Calculated properties

Task: estimate the r²SCAN+rVV10 result for B2 F7 Na1 (#63).
Answer: E_f -3.12 eV/atom

Q: What does DFT (PBEsol) give for La3Si2As2 (R-3m)?
A: The fully quasi-harmonic average linear thermal expansivity at 300 K using the PBEsol functional is 11.4 ppm/K, the fraction of the positive thermal expansion canceled by negative-Grüneisen modes at 300 K (PBEsol) is 0.0 % and the mean linear CTE mismatch vs 8 × 10⁻⁶/K (300–1000 K, PBEsol) is 3.3 ppm/K.

Task: estimate the r²SCAN+rVV10 result for Cs1 P1 Si1 Te1 (#82).
Answer: E_f -0.55 eV/atom

Q: What does DD-r²SCANH with spin-orbit coupling give for YAB (YAB)?
A: The calculated energy band gap is 9.32 eV.
Measurements on YAl3(BO3)4 (R32) find an optical gap of 7.5 eV (ultraviolet transmission cutoff).

Q: What does r²SCAN+rVV10 give for ordered MnSe0.75S0.25 (#187)?
A: The E_f is -0.96 eV/atom.

Task: estimate the a fit to the RPA's screening (on r²SCAN's bands) result for KAuTe (Pmma).
Answer: screening wave vector 1.12 Å⁻¹

Q: What does DFT (r2SCAN) give for Cu1 K1 S3 Ti1 (#62)?
A: The total magnetic moment per atom is 0.00 μB/atom.

Q: What does Boltzmann equation in PET-MAD, on a structure that the potential relaxed and DFT didn't give for aluminum phosphate (#152) (temperature: 300)?
A: The fractional contribution of the wave-like channel to κph at T = 300 K from the BTE using a machine-learning potential (MLP) is 19 %, the four-phonon scattering fraction for heat-carrying phonons at 300 K (BTE, MLIP) is 22 % and the mean free path above which phonons carry half of the heat at 300 K (Boltzmann transport, machine-learned potential) is 10.9 nm.

Task: estimate the DFT (r2SCAN) result for Th2(CN2)N2 (P-3m1) (temperature: 300).
Answer: largest eigenvalue of κ_lat (r2SCAN, phonon BTE, T = 300 K) 11.23 W/m·K, smallest principal value of the lattice thermal conductivity tensor at 300 K from the Boltzmann transport equation with r²SCAN 4.77 W/m·K, max-to-min anisotropy ratio of the phonon thermal conductivity at 300 K from r²SCAN BTE calculations 2.35, direction-averaged phonon thermal conductivity of the isotopically pure crystal at 300 K from the Boltzmann transport equation with r2SCAN 9.08 W/m·K, mean relative spectral width of the phonon modes at 300 K from Boltzmann transport theory at the r²SCAN level 2.3 % and off-diagonal share of the lattice thermal conductivity at 300 K from r2SCAN Boltzmann transport 2 %

Task: estimate the PBEsol, quasi-harmonic to first order result for K2LaClF4 (P4/mmm).
Answer: mean linear thermal expansivity at 300 K calculated with the PBEsol functional 32.4 ppm/K and mode-averaged Grüneisen parameter at 300 K calculated with the PBEsol functional 1.63

Task: estimate the DFT (r2SCAN) result for Ce4MgCo6Ge6 (Im-3m).
Answer: calculated density 7.70 g/cc, energy relative to competing phases 70 meV/atom, cohesive energy (E_coh) 4.54 eV/atom and density of states at the Fermi level 1.05 per eV per atom

Q: What does DFT (r2SCAN) give for O4 Rb4 Ti1 (#82)?
A: The total magnetic moment per atom is 0.00 μB/atom.

Q: What does DFT (PBEsol) give for Ga6 S7 (#156)?
A: The E_f is -0.65 eV/atom.

Task: estimate the DFT (r2SCAN) result for Ag1 Na1 Se4 W1 (#23).
Answer: largest principal effective mass of holes 1.32 m₀, vertical energy spacing from the valence band edge to the next band below 0.34 eV, minimum interband spacing to the next-higher band over near-edge electron states 0.33 eV, smallest separation ΔE_min to the next band for near-edge hole states 0.13 eV and r²SCAN mean in-plane hole mass 0.93 m₀

Task: estimate the G0W0 with spin-orbit coupling result for K2 Nb1 O6 Sb1 (#166).
Answer: calculated energy band gap 3.54 eV

Q: What does hybrid DFT (HSE06) give for Bi3 I2 Na1 O4 (#8)?
A: The calculated energy band gap is 2.72 eV.

Task: estimate the DFT (r2SCAN) result for Al1 Cs1 O4 Ti1 (#44).
Answer: volume per atom 18.4 Å³ per atom

Task: estimate the PBEsol, quasi-harmonic to first order result for La1 P6 Rh6 Sr4 (#229).
Answer: mean linear thermal expansivity at 300 K calculated with the PBEsol functional 10.4 ppm/K, linear thermal expansivity α averaged from 300 K to 1000 K using the PBEsol functional 10.9 ppm/K, mode-averaged Grüneisen parameter at 300 K calculated with the PBEsol functional 1.69 and (∂P/∂T)_V at 300 K from PBEsol 3.58 MPa/K

Q: What does hybrid DFT (HSE06) give for NaI (Fm-3m)?
A: The calculated smallest direct gap is 4.78 eV.
Measurements on it find a band gap of 5.9 eV (at an uncertain temperature).

Q: What does hybrid DFT (HSE06) give for NaDyTi2O6 (P21/m) (remark: 4f levels left out)?
A: The calculated smallest direct gap is 4.11 eV.

Task: estimate the r²SCAN with spin-orbit coupling result for Ag1 O1 Sb1 Th1 (#129).
Answer: signed inversion gap at the r2SCAN level (positive if normal, negative if inverted) 0.15 eV

Task: estimate the hybrid DFT (HSE06) result for Mn1 Ni1 O6 Tl2 (#146).
Answer: total magnetic moment per atom 0.50 μB/atom

Q: What does DFT (r2SCAN) give for Ag1 Ge1 In1 S4 (#82)?
A: The volume per atom is 23.5 Å³ per atom.

Task: estimate the DFT (r2SCAN) result for Fe1 Se1 Si1 (#31).
Answer: E_f -0.08 eV/atom

Q: What does hybrid DFT (HSE06) give for Tl2Cu2HfTe4 (C2/m)?
A: The calculated smallest direct gap is 0.38 eV.

Task: estimate the linear response in PBEsol result for Al1 Cu2 Li3 (#164).
Answer: λep 0.47

Q: What does DFT (r2SCAN) give for cubic Laves phase TaBe2?
A: The bulk resistivity at room temperature is 28.8 uOhm cm.

Q: What does a calculation of effective masses (r²SCAN on HSE06's structure, without spin-orbit coupling) give for RaAc2Sn2GeO10 (P4/mmm)?
A: The mean hole effective mass mh* is 2.00 m₀, the electron DOS mass is 0.27 m₀, the minimum directional electron effective mass is 0.26 m₀, the m*e along the heaviest axis is 0.32 m₀, the energy of the next band above the CBM at the same k-point, relative to the CBM is 1.07 eV and the hole density-of-states effective mass is 4.36 m₀.

Task: estimate the DFT (PBEsol) result for C25 Cd8 Si25 (#156) (wavelength: 450, thickness: 10).
Answer: smallest eigenvalue of the plasma frequency tensor 0.00 eV, plasma frequency anisotropy ωp,mid/ωp,max along the principal axes 1, reflectance (450 nm) 16 %, Q_LSP (−ε′/ε″) at 450 nm 0.00, perceptual lightness L* 71 and a* (+ red, − green) -3

Q: What does r²SCAN+rVV10 give for zirconium diiodide (#160)?
A: The volume per atom is 30.9 Å³ per atom.
In experiments on ZrI2 (P21/m), the volume is 31.61 Å³/atom (diffraction).

Q: What does r²SCANh give for Ge3 Mo3 O16 Zn4 (#31)?
A: The calculated smallest direct gap is 2.86 eV and the calculated density is 6.19 g/cc.

Task: estimate the DFT (PBEsol) result for Cu1 Mg2 Pt1 (#225) (wavelength: 532, thickness: 10).
Answer: CIELAB chroma 4, flat-surface absorptance averaged over the solar spectrum 22 %, visible light transmission (VLT) at 10 nm film thickness 29 %, hyperbolic bandwidth 0.00 eV and absolute reflectance anisotropy between polarizations at 532 nm 0 points